Simulation summary

Calculations on a neutral N interstitial in Hf3Zr2CN4 in C2/m (30-atom cell, from the pure elements) with r²SCAN (remark: doubtful: it includes the strain energy of another functional's geometry) yield a defect formation energy of 3.1 eV.

With r²SCAN, we obtain for a Cu substitutional on Pd (Cu_{Pd}) (site 1 of 4) in MnPd₉Ag₂ in P4/mmm (1 in 18) a density of states within about 0.4 eV of the Fermi level of 0.751 states/eV per atom, a spin polarisation near the Fermi level of -11.80 %, a net spin moment of the cell of 11.57 μB and a largest spin moment on one atom of 4.216 μB.

Calculations on HgZnCd₃STe₄ in P1 with optB88-vdW (remark: doubtful: it includes the strain energy of another functional's geometry) yield an energy of mixing from HgZn4STe4 and HgCd4STe4 in the I-4 structure of -0.259 meV/atom.

With GGA-PBEsol, we obtain for hafnium germanate in I4₁/amd a calculated band gap of 4.2 eV.

Calculations on a neutral Ag-on-Al antisite (site 1 of 2) in LiAgAl2Se4 in I-4 (32-atom cell) with GGA-PBEsol (remark: doubtful: the moment doesn't fit the electron count, so bands are partly filled on this k-mesh) yield a calculated widest gap near the Fermi level of 1.668 eV and a calculated gap between filled and empty levels of 0.000 eV.

With HSE, we obtain for Ta substituting for Ti in ScTiSi in P4/nmm (1 in 8) a density of states within about 0.4 eV of the Fermi level of 0.488 states/eV per atom.

Calculations on ordered TaW₄.₅Mo₀.₅(101̄0) in P3̄m1 (7.8 Å film) with r²SCAN yield a mean distance to the nearest neighbour of 2.616 Å, a distance between the film's outermost nuclei of 6.356 Å and a shortest distance between two atoms of 2.527 Å.

Calculations on a Bi substitutional on Se (Bi_{Se}) (site 1 of 4) in ordered Sn₀.₇₅Ge₀.₂₅Se in Pm (1 in 16) with mBEEF (remark: doubtful: it includes the strain energy of another functional's geometry) yield a substitution energy of 1.5 eV.

With GGA-PBEsol, we obtain for an Au substitutional on Co (Au_{Co}) in FeCoNiGa in I4̄m2 (1 in 8) a substitution energy of 1.0 eV.

With HISS, we obtain for YRhGa(010) in Pnma (8.5 Å film) a calculated band gap of 0.0 eV.

With r2SCAN+SOC, we obtain for the (001) surface of TaPd2 in I4/mmm (4.2 Å film) a work function of 5.0 eV.

Calculations on Mg₄Pt₂GaSi(112̄0) in P6̄m2 (8.6 Å film) with r²SCAN yield a surface energy of 1.2 J/m2.

With LDA, we obtain for a neutral Se self-interstitial (Seᵢ) in Ca₅MnSe₆ in C2/m (36-atom cell, from the pure elements) (remark: doubtful: it includes the strain energy of another functional's geometry) a defect formation energy of 0.9 eV.

With r²SCAN, we obtain for the (11-20) surface of LaGa2Ge2 in P-3m1 (8.8 Å film) a surface energy of 0.8 J/m2.

Calculations on K2PdSSe in Cm with AM05 yield a calculated band gap of 0.9 eV.

With HSE, we obtain for Mg₄La₄BiSb₃O₂ in Amm2 a density of states within about 0.4 eV of the Fermi level of 0.370 states/eV per atom and an energy of mixing from Mg2La2Sb2O and Mg2La2Bi2O in the I4/mmm structure of 1.097 meV/atom.

Calculations on AgSbSe₃(100) in C2/m (6.8 Å film) with r²SCAN yield a mean distance to the nearest neighbour of 2.599 Å, a distance between the film's outermost nuclei of 4.995 Å and a shortest distance between two atoms of 2.555 Å.

Calculations on olivine-type cobalt(III) phosphate with HSE (remark: not the ground state) yield a calculated widest gap near the Fermi level of 2.743 eV, a calculated gap between filled and empty levels of 2.743 eV and a largest spin moment on one atom of 3.168 μB. As measured, CoPO4 (Pnma) has an ordered moment of 3.1 μB (for Co, neutron powder diffraction).

Calculations on LaIrPtSi₂(100) in P4/nmm (4.2 Å film) with HSE yield a work function of 4.0 eV.

With SevenNet-l3i5 (machine-learned potential), we obtain for a neutral As-on-Ga antisite (As_{Ga}) (site 5 of 5) in Ga₅Al₃N₆As₂ in P3m1 (48-atom cell, from the pure elements) (remark: doubtful: it relaxed to a cell whose proportions differ from the given one's by over 8%) a defect formation energy of 1.8 eV.

With LDA, we obtain for Co₃Ni in Pmmn a density of states within about 0.2 eV of the Fermi level of 0.690 states/eV per atom, a spin polarisation near the Fermi level of -56.70 % and a largest spin moment on one atom of 1.685 μB.

With GGA-PBEsol, we obtain for As substituting for Se (2-fold site) in a sheet of SbGaSe2Te (1 in 8) (remark: doubtful: the cells may differ in a second way, such as a distortion that only some of them made, so their differences needn't come from the stated change) a substitution energy of 1.3 eV.

With HSE, we obtain for a neutral Pt-on-Ca antisite (Pt_{Ca}) in CaPt₂Ga₂ in P4/nmm (30-atom cell, from the pure elements) (remark: doubtful: it includes the strain energy of another functional's geometry) a defect formation energy of 2.5 eV.

Calculations on PbCdSn₂Te₄ in C2/m with GGA-PBEsol yield a volume of 31 Å³/atom.